Simulation summary

crystal  symmetry  system  functional  remark  result  lab value
orthorhombic NiZr2O5  Cmcm  -  PBE+U  -  ΔEf -3.18 eV atom⁻¹  -
hexagonal LiAg2CuSe2  P-6m2  -  PBEsol  -  ΔEf -0.26 eV atom⁻¹  -
GeSe  -  nanosheet, uniaxially strained in-plane by +2%, normal to a shortest lattice vector  HSE06  -  electron affinity (EA) 3.19 eV  -
hexagonal-diamond Ge  P63/mmc  -  PET-OMat-S (machine-learned potential)  without LO-TO splitting  top zone-centre optical mode 276 cm⁻¹  highest zone-centre phonon = 299 cm⁻¹ (4-layer polytype, powder, Raman)
tetragonal GeS2  I-42d  -  PBEsol  -  theoretical smallest direct gap 2.538 eV  -
cubic GaAl3N4  P-43m  [001]–[110] shear strain: +5.4%  CHGNet 0.3.0 (machine-learned potential)  -  lowest optical-branch frequency at the BZ center (negative for an imaginary mode) 205.2 cm⁻¹  -
tetragonal TaRuCu2  P4/mmm  -  RPBE  -  density of states N(E) averaged over approximately EF ± 0.2 eV 0.664 states/eV per atom; ⟨vF⟩ 3.387 10⁵ m/s  -
rhombohedral TiVC2  R-3m  [1-100]–[0001] shear strain: +2.25%  GFN1-xTB (tight binding)  -  strain energy 1.812 meV per atom; shear stress σs 2.891 GPa  -
rhombohedral Cd2Hg3S3Se2  R3m  -  LDA  -  ΔEf -0.38 eV atom⁻¹  -
orthorhombic BN  Fmm2  under uniaxial strain of -2% in the [010] direction  GFN1-xTB (tight binding)  -  volume per atom 9.1 Å3/atom  unstrained BN (F-43m): volume = 5.91 Å³/atom (diffraction)
tetragonal KLaSn2O6  P4/mmm  -  PBEsol  -  incompressibility 157 GPa  -
tetragonal Sb2S2Te  I4/mmm  pressurized to 4 GPa  PBEsol  -  cell parameter a 4.383 angstrom; lattice constant c 12.06 angstrom; density ρ 6.238 g/cm³; average nearest-neighbor distance 2.787 angstrom; minimum distance from Sb to its nearest neighbors 2.613 angstrom; distance from antimony to the furthest atom in its first coordination sphere 2.613 angstrom  -
rhombohedral Mg2Zn3O5  R3m  under uniaxial strain of -2% in the [0001] direction  PBEsol+D3  -  effective mass of electrons 0.22 mₑ  -
orthorhombic HfNb2CN2  Imm2  under uniaxial strain of -2.4% in the [010] direction  PBEsol  -  density of states N(E) averaged over approximately EF ± 0.2 eV 0.286 states/eV per atom; strain energy 14.56 meV per atom; σ (uniaxial, tension positive) -18.50 GPa  -
WS2  -  nanosheet, biaxial in-plane strain ε = +2%  SevenNet-0+D3(BJ) (machine-learned potential)  -  lowest optical-branch frequency at the BZ center (negative for an imaginary mode) 208.6 cm⁻¹  -
tetragonal CdZn2Te3  I-4m2  [001]–[110] shear strain: +3%  Stillinger-Weber (force field)  without LO-TO splitting  top zone-centre optical mode 270 cm⁻¹  -
triclinic Sb4SeTe5  P1  -  r²SCAN  doubtful: the gap is so narrow that the bands may be inverted  directionally averaged hole effective mass (harmonic mean) 0.106 mₑ  -
trigonal HfTiCl6  P312  pressurized to 3 GPa  r²SCAN  -  net spin moment 0.25 μB per atom  -
orthorhombic Nb3MoRu5Co3  Pmm2  under uniaxial strain of -1% in the [001] direction  revTPSS  -  volume per atom 13.8 Å3/atom  -
trigonal WMo3S7Te  P3m1  -1% equibiaxial strain in (0001)  PBE+D3(BJ)  -  strain energy 3.445 meV per atom; mean in-plane stress σ∥ (positive = tensile) -2.873 GPa  -
ferrite (Fe)  -  -  LDA  -  net spin moment 2.01 μB per atom  saturation moment per atom = 2.22 μB (magnetization)
4H-SiC  -  -  PBE0  -  theoretical smallest direct gap 5.298 eV  SiC (cubic, F-43m): smallest direct gap = 6.0 eV (300 K)
marcasite-type OsP2  -  -  PBEsol  without LO-TO splitting  top zone-centre optical mode 537 cm⁻¹  -
orthorhombic CoAg2Cu  Pmm2  +1.5% equibiaxial strain in (001)  PBEsol  -  theoretical band gap 0.00 eV  -
tetragonal Pt2CuAl  P4/mmm  -  LDA  -  density of states N(E) averaged over approximately EF ± 0.2 eV 0.182 states/eV per atom; ⟨vF⟩ 6.092 10⁵ m/s  -
rhombohedral YVN2Br2  R3m  -  PET-OMAD-S+D3(BJ) (machine-learned potential)  -  ΔEf -1.35 eV atom⁻¹  -
trigonal HfW2MoN4  P-3m1  -1.2% equibiaxial strain in (11-20)  PET-MAD-S 1.6 (machine-learned potential)  -  strain energy 5.877 meV per atom; mean in-plane stress σ∥ (positive = tensile) -7.352 GPa  -
rhombohedral Sn3Si4C3Ge4  R3m  pressurized to 6 GPa  rVV10  -  density of states N(E) averaged over approximately EF ± 0.4 eV 0.302 states/eV per atom  -
tetragonal WSiO4  I-4m2  -  PET-OMat-S (machine-learned potential)  -  volume per atom 17.6 Å3/atom  -
Cd2Zn3Te5  R3m  -  SevenNet-l3i5+D3(BJ) (machine-learned potential)  -  volume per atom 30.8 Å3/atom  -
monoclinic MoV3Se8  C2/m  -  TPSS  -  density of states N(E) averaged over approximately EF ± 0.4 eV 0.562 states/eV per atom; degree of spin polarisation around EF 37.53 %; largest local magnetic moment (spin contribution) 1.516 μB  -
orthorhombic MnSiN2  Pna21  -0.5% equibiaxial strain in (010)  r²SCAN  -  volume per atom 10.7 Å3/atom  unstrained MnSiN2 (Pna21): volume = 10.89 Å³/atom (diffraction)